Computed values

diamond cubic elemental silicon was studied in PET-OMat-S (machine-learned potential), where its bulk modulus K equals 86 GPa. When it is measured, the bulk modulus is 97.8 GPa.
Within PBE+D3(BJ), WPBr in R3m is found to have a bulk modulus K of 68 GPa.